At the PBEsol level, h-BN-like AlN with 41.7% Lu substitution on the cation sublattice, layers constrained to be planar (stress-free, Al28Lu20N48 SQS supercell, one configuration) (remark: not checked against measurements) shows a lattice constant a of 3.551 Å and a lattice constant c of 4.465 Å.
At the r2SCAN+rVV10 level, h-BN-like AlN with 16.7% Lu substitution on the cation sublattice, layers constrained to be planar (lattice-matched in plane to wurtzite (0001), biaxially strained by -1%, one SQS supercell (Al40Lu8N48)) (remark: not checked against measurements) shows a lattice constant a of 3.175 Å and a lattice constant c of 4.628 Å.
According to r2SCAN, the barium niobium oxide Ba2Nb5O9 in P4/mmm has a lattice constant a of 4.179 Å and a lattice constant c of 12.248 Å. Experiment gives it a = 4.171, c = 12.226 Å (diffraction).
According to LDA, h-BN-like Al0.67Sc0.33N with 16.7% B substitution on the cation sublattice, layers constrained to be planar (lattice-matched in plane to wurtzite (0001), biaxially strained by +2%, one SQS supercell (Al24Sc16B8N48)) (remark: not checked against measurements) has a lattice constant a of 3.263 Å and a lattice constant c of 4.513 Å.
According to LDA, B3 (zinc blende) GaN containing 6.25 at.% substitutional Zn (cation-site basis) and 2.08% compensating V_N (N-site basis) (stress-free, Ga45Zn3N47 SQS supercell, one configuration) (remark: not checked against measurements) has a lattice constant a of 4.470 Å.
At the r2SCAN+rVV10 level, zb-GaN:Er with Er on 4.17% of cation sites (stress-free, Ga46Er2N48 SQS supercell, one configuration) (remark: not checked against measurements) shows a lattice constant a of 4.518 Å.
At the LDA level, (Li, Nb) co-doped layered hexagonal GaN with 8.33% Li and 8.33% Nb on the cation sites, layers held flat (stress-free, Ga40Li4Nb4N48 SQS supercell, one configuration) (remark: not checked against measurements) shows a lattice constant a of 3.307 Å and a lattice constant c of 4.630 Å.
At the r2SCAN level, wurtzite AlN co-doped with Mg (8.33% of cation sites) and Ge (8.33% of cation sites) (stress-free, Al40Mg4Ge4N48 SQS supercell, one configuration) (remark: not checked against measurements) shows a lattice constant a of 3.129 Å and a lattice constant c of 5.017 Å.
According to r2SCAN+rVV10, polar orthorhombic (Pca21) ZrO2 with Y on 3.12% of the cation sites and F on 1.56% of the anion sites (stress-free, Zr31YO63F SQS supercell, one configuration) (remark: not checked against measurements) has a lattice constant a of 5.278 Å, a lattice constant b of 5.070 Å and a lattice constant c of 5.095 Å.
At the PBEsol level, La-doped rutile TiO2 with 2 La replacing Ti and 1 O vacancy per 8 formula units (lowest-energy ordering identified, epitaxial (001) film strained biaxially by -2%, P1, parent rutile axes with a ≤ b) (remark: not checked against measurements; the rutile cell is partly reconstructed) shows a lattice constant a of 5.003 Å, a lattice constant b of 5.022 Å, a lattice constant c of 3.117 Å, a volume per formula unit of 37.89 Å³ and a largest deviation of a cell angle from 90° of 13.5 degrees.
According to HSE06, wurtzite-type AlN with erbium substituted on 8.33% of the cation sites (stress-free, Al44Er4N48 SQS supercell, one configuration) (remark: not checked against measurements) has a lattice constant a of 3.165 Å and a lattice constant c of 5.014 Å.
At the r2SCAN level, the strontium nickel phosphide SrNi2P4 in Fddd (axes labelled in order of increasing length, a to c) shows a lattice constant a of 5.190 Å, a lattice constant b of 9.530 Å and a lattice constant c of 18.883 Å. In the lab, it shows a = 5.193, b = 9.56, c = 18.958 Å (90 K, on the paper's own axes).
At the PBEsol level, La-doped wurtzite ZnO with La on 4.17% of cation sites and charge-compensating vacancies on 2.08% of cation sites (stress-free, Zn45La2O48 SQS supercell, one configuration) (remark: not checked against measurements) shows a lattice constant a of 3.241 Å and a lattice constant c of 5.253 Å.
According to PBEsol, wurtzite GaN co-doped with Sr (12.5% of cation sites) and Hf (12.5% of cation sites) (stress-free, Ga36Sr6Hf6N48 SQS supercell, one configuration) (remark: not checked against measurements) has a lattice constant a of 3.332 Å and a lattice constant c of 5.315 Å.
According to r2SCAN, niobium(II) sulfide in P-6m2 has a lattice constant a of 3.302 Å and a lattice constant c of 3.312 Å. Experiment gives NbS (P-6m2) a = 3.35, c = 3.2 Å (diffraction).
According to r2SCAN+rVV10, wurtzite GaN with Sc on 8.33% of the cation sites ((0001) film at +1% biaxial strain, one quasi-random Ga44Sc4N48 cell) (remark: not checked against measurements) has a lattice constant a of 3.237 Å and a lattice constant c of 5.156 Å.
At the r2SCAN level, rock salt-type AlN:Ga (83.3% of cations) (stress-free, Ga40Al8N48 SQS supercell, one configuration) shows a lattice constant a of 4.191 Å.
According to r2SCAN+rVV10, Hf-substituted perovskite SrTiO3 (1 Hf on Ti sites per 4 formula units) (epitaxial (001) film, +3% in-plane biaxial strain, P2 symmetry, axes apc ≤ bpc) (remark: not checked against measurements; for one orientation of the dopants) has a lattice constant a of 4.064 Å, a lattice constant b of 4.064 Å, a lattice constant c of 3.861 Å, a volume per formula unit of 63.77 Å³, a mean bond angle at the anions that join octahedra of 165.4 degrees and a largest deviation of a cell angle from 90° of 0.1 degrees.
At the r2SCAN level, Y-doped wurtzite Zn0.67Mg0.33O with Y on 12.5% of cation sites and charge-compensating vacancies on 6.25% of cation sites (stress-free, Zn23Mg16Y6O48 SQS supercell, one configuration) (remark: not checked against measurements) shows a lattice constant a of 3.346 Å and a lattice constant c of 5.012 Å.
According to r2SCAN, wurtzite AlN with Zn on 4.17% of the cation sites and O on 4.17% of the anion sites (stress-free, one quasi-random Al46Zn2N46O2 cell) (remark: not checked against measurements) has a lattice constant a of 3.112 Å and a lattice constant c of 4.989 Å.
According to LDA, wurtzite GaN with Li on 12.5% of the cation sites and P on 12.5% of the cation sites (stress-free, one quasi-random Ga36Li6P6N48 cell) (remark: not checked against measurements) has a lattice constant a of 3.125 Å and a lattice constant c of 5.115 Å.
According to r2SCAN, wurtzite AlN co-doped with Zn (25% of cation sites) and Ta (12.5% of cation sites) (stress-free, Al30Zn12Ta6N48 SQS supercell, one configuration) (remark: not checked against measurements) has a lattice constant a of 3.193 Å and a lattice constant c of 5.088 Å.
According to r2SCAN, wurtzite-type Ga0.75Sc0.25N with indium substituted on 2.08% of the cation sites (stress-free, Ga35Sc12InN48 SQS supercell, one configuration) (remark: not checked against measurements) has a lattice constant a of 3.279 Å and a lattice constant c of 5.221 Å.
According to r2SCAN+rVV10, wurtzite-type GaN with lutetium substituted on 16.7% of the cation sites ((0001) film, in-plane biaxial strain +1%, a single quasi-random Ga40Lu8N48 configuration) (remark: not checked against measurements) has a lattice constant a of 3.298 Å and a lattice constant c of 5.188 Å.
At the RPBE level, hcp Re in P63/mmc (remark: the lattice has imaginary phonons at 295 K in one or more functionals) shows a lattice constant a of 2.785 Å and a lattice constant c of 4.500 Å. In experiments on it, a = 2.761, c = 4.458 Å (hcp, 293 K).
At the PBEsol level, h-BN-like Al0.75Sc0.25N with 8.33% Ga substitution on the cation sublattice, layers constrained to be planar (stress-free, Al32Sc12Ga4N48 SQS supercell, one configuration) shows a lattice constant a of 3.404 Å and a lattice constant c of 4.273 Å.
According to r2SCAN, wurtzite-type GaN with lutetium substituted on 8.33% of the cation sites ((0001) film, in-plane biaxial strain -1%, a single quasi-random Ga44Lu4N48 configuration) (remark: not checked against measurements) has a lattice constant a of 3.196 Å and a lattice constant c of 5.248 Å.
At the r2SCAN level, HfRuP in P-62m shows a lattice constant a of 6.397 Å and a lattice constant c of 3.780 Å. Experiment gives it a = 6.414, c = 3.753 Å (powder X-ray diffraction).
According to r2SCAN, YAlGe in Cmcm (axes a < c < b) has a lattice constant a of 4.035 Å, a lattice constant b of 10.472 Å and a lattice constant c of 5.758 Å. As measured, it has a = 4.05, b = 10.44, c = 5.765 Å (diffraction, on the paper's own axes).
At the r2SCAN+rVV10 level, wurtzite-type Al0.67Sc0.33N with boron substituted on 12.5% of the cation sites (stress-free, Al26Sc16B6N48 SQS supercell, one configuration) (remark: not checked against measurements) shows a lattice constant a of 3.239 Å and a lattice constant c of 4.891 Å.
According to LDA, wurtzite-type AlN with boron substituted on 16.7% of the cation sites ((0001) film, in-plane biaxial strain -1%, a single quasi-random Al40B8N48 configuration) (remark: not checked against measurements) has a lattice constant a of 2.972 Å and a lattice constant c of 4.841 Å.
According to PBEsol, Hf0.5Zr0.5O2 (Pca2₁) doped with Ti at 3.12% of the cation sublattice (stress-free, Zr16Hf15TiO64 SQS supercell, one configuration) (remark: not checked against measurements) has a lattice constant a of 5.238 Å, a lattice constant b of 5.025 Å and a lattice constant c of 5.049 Å.